Computed values

Within r2SCAN+rVV10, the (110) surface of YPtSb in F-43m (4.6 Å film) is found to have an ionization energy of 3.50 eV.
The (010) surface of zinc metatitanate in Pna21, no. 33 (5.1 Å thick film) was studied in PBE, where its ionization energy equals 6.49 eV.
An atomically thin sheet of α-tin monoxide in P4/nmm, no. 129 (4-layer) was studied in r2SCAN+D3(BJ), where its ionization energy equals 4.28 eV. When SnO (P4/nmm) is measured, the ionisation energy is 4.65 eV (film, p-type, measured in air, photoelectron spectroscopy in air).
An atomically thin sheet of tungsten disulfide in P63/mmc, no. 194 (2-layer) was studied in r²SCAN, where its ionization energy equals 5.45 eV. Measurements on WS2 (R3m) find an ionisation energy of 5.74 eV (film, 1 layer).
The (100) surface of SiGeN2O in P21, no. 4 (19.1 Å thick film) was studied in HSE06@PBE, where its ionization energy equals 7.73 eV.
The (11-20) surface of 4H-zinc sulfide (7.7 Å thick film) was studied in PBE, where its ionization energy equals 6.19 eV. In experiments on ZnS (phase not stated), the ionisation energy is 7.5 eV (photothreshold).
Within r²SCAN, an atomically thin sheet of ordered InTe0.5Se0.5 (remark: doubtful) is found to have an ionization energy of 5.83 eV.
The (010) surface of monoclinic hafnium oxide (7.7 Å thick film) was studied in PBEsol, where its ionization energy equals 3.75 eV.
Within r2SCAN+D3(BJ), an atomically thin sheet of ZrPtS2Se2 in Pm, no. 6 (layer number N = 1) (remark: doubtful) is found to have an ionization energy of 5.89 eV.
The (010) surface of Al3PAsSb in Imm2, no. 44 (8.2 Å thick film) was studied in PBE+D3(BJ), where its ionization energy equals 5.03 eV.
Within PBEsol, the (100) surface of cristobalite-type germanium dioxide in P41212, no. 92 (7.4 Å thick film) is found to have an ionization energy of 7.54 eV.
An atomically thin sheet of H2Al2S3O was studied in PBE (remark: doubtful), where its ionization energy equals 4.94 eV.
Within PBE, the (100) surface of Ga3As2Sb in Imm2, no. 44 (8.3 Å thick film) is found to have an ionization energy of 4.70 eV.
The (100) surface of MgSiO3 in C2/m (20.8 Å film) was studied in PBE, where its ionization energy equals 6.55 eV.
Within LDA, the (10-10) surface of wurtzite cadmium telluride (7.9 Å thick film) is found to have an ionization energy of 5.41 eV. Measurements on CdTe (F-43m) find an ionisation energy of 5.7 eV.
Within HSE06@PBE, the (110) surface of Na4H3F in P4/mmm (11.8 Å film) is found to have an ionization energy of 5.06 eV.
A sheet of AgGaBr4 in C2/m (2 layers) was studied in PBE+D3, where its ionization energy equals 6.01 eV.
The (100) surface of InAl2P2As in Imm2 (8.0 Å film) was studied in PBE, where its ionization energy equals 5.54 eV.
Within rSCAN, the (101) surface of KInTe2 in I4/mcm, no. 140 (5.7 Å thick film) is found to have an ionization energy of 4.73 eV.
The (100) surface of potassium tetrafluoroaluminate in I-4m2, no. 119 (18.3 Å thick film) was studied in PW91, where its ionization energy equals 8.83 eV.
Within vdW-DF2, the (010) surface of ordered In0.5Ga0.5N in Cm, no. 8 (8.4 Å thick film) is found to have an ionization energy of 5.70 eV.
Within r2SCAN+D3(BJ), a sheet of hexagonal GaTe in P63/mmc (3 layers) is found to have an ionization energy of 4.91 eV. Measurements on GaTe (C2/m) find an ionisation energy of 4.95 eV.
The (010) surface of MgCd2Te3 in Imm2, no. 44 (20.6 Å thick film) was studied in HSE06@PBE, where its ionization energy equals 5.94 eV.
Within PBE0@PBE, the (100) surface of ordered InSe0.5S0.5 in Pmn21, no. 31 (6.1 Å thick film) (remark: doubtful: the step to a band edge, which was taken from another method's bands, may not hold here) is found to have an ionization energy of 6.38 eV.